Calculated properties

crystal; symmetry; system; theory; remark; result; measured
3C-Ag; -; -; DFT (PBE); -; computed band gap 0.00 eV; band gap = 0 eV (a metal, no gap)
CSi; No. 5; -; DFT (PBE); -; "lattice constant a 4.286 Å; lattice constant b 14.11 Å; lattice constant c 2.939 Å"; -
Ta5NbN6; Cm; neutral Ta vacancy (site 3 of 4), 24-atom cell, from the pure elements; DFT-LDA; doubtful: it includes the strain energy of another functional's geometry; formation energy 5.08 eV; -
MoN; No. 194; (101̄0) surface, 5.0 Å film; DFT (r2SCAN); -; density of states within about 0.2 eV of the Fermi level 0.446 states/eV per atom; -
cassiterite (O₂Sn); -; (100) surface, 14.5 Å film; DFT (PBE); -; electron affinity 6.75 eV; O2Sn (P42/mnm): electron affinity = 4.9 eV
HMoP; No. 187; -; DFT (PBE); -; computed band gap 0.00 eV; -
Cd₂Cl₆Mg; No. 162; sheet, 2 layers; r²SCAN+D3(BJ); -; "mean distance to the nearest neighbour 2.540 Å; height between the outermost atoms 8.746 Å; mean spacing of the layers 5.900 Å"; -
GaS; No. 186; neutral S monovacancy (V_{S}) (site 4 of 4), 48-atom cell; PBE+D3(BJ); -; "mean outward shift of the defect site's first shell of neighbours -0.304 Å; largest shift of a host atom 0.305 Å"; -
NiSi; Pmmn; (010) surface, 13.1 Å film; DFT-LDA; -; work function 4.86 eV; NiSi (Pnma): work function = 4.82 eV
In2GaAl3P6; P31m; -; DFT (PBE); -; hole mass (harmonic mean over directions) 0.300 m_e; -
Cu₂O; No. 224; substitutional N impurity at the O site (N_{O}), 1 in 8; SevenNet-0 (machine-learned potential); -; substitution energy 2.32 eV; -
CuAl7; P2/m; neutral Cu-on-Al antisite (site 5 of 5), 32-atom cell; DFT (PBEsol); -; density of states within about 0.4 eV of the Fermi level 0.376 states/eV per atom; -
S₃Ti; -; sheet; hybrid DFT (HSE06); -; ionization energy 5.78 eV; -
zinc-blende InP; No. 216; -; HSE06@PBE; -; "computed widest gap near the Fermi level 1.324 eV; computed gap between filled and empty levels 1.324 eV"; band gap = 1.35 eV (cubic (-43m))
Nb₃S₂Te₆W; -; sheet; DFT (r2SCAN); -; "mean distance to the nearest neighbour 2.588 Å; height between the outermost atoms 3.987 Å; lattice constant a 7.165 Å; lattice constant b 12.40 Å; mean distance from W to its nearest neighbour 2.376 Å; mean distance from Nb to its nearest neighbour 2.437 Å"; -
BN; No. 187; sheet, 1 layer; DFT (r2SCAN); -; electron affinity 0.81 eV; BN (cubic, F-43m): electron affinity = -0.3 eV
3R-MoSe₂; -; sheet, 2 layers; PET-OMAD-S+D3(BJ) (machine-learned potential); -; cleavage energy 0.89 J/m²; -
BP; P63/mmc; sheet, 3 layers; DFT (r2SCAN); -; hole mass (harmonic mean over directions) 0.187 m_e; -
AlGaN₂; -; sheet; DFT (PBE); -; highest zone-centre vibration of the computed cell 864.1 cm⁻¹; -
AlGa₅N₆; No. 156; substitutional C impurity at the N site (C_{N}) (site 2 of 6), 1 in 24; PBE+D3; doubtful: it includes the strain energy of another functional's geometry; substitution energy 3.67 eV; -
HfSe₈Zr₃; No. 164; sheet, 2 layers; DFT-LDA; -; ionization energy 5.71 eV; -
Ir₂MoO₁₀W; No. 8; -; revPBE; -; computed band gap 0.00 eV; -
Sn5PbCd2Se2Te6; Fmmm; -; DFT (PBEsol); -; "density 6.995 g/cm³; mean distance to the nearest neighbour 3.014 Å; lattice constant a 8.702 Å; lattice constant b 12.33 Å; lattice constant c 17.25 Å; mean distance from Pb to its 6 nearest neighbours 3.154 Å"; -
HfZrTiN3; Imm2; (010) surface, 4.4 Å film; PET-MAD-S 1.6 (machine-learned potential); -; surface energy 1.51 J/m²; -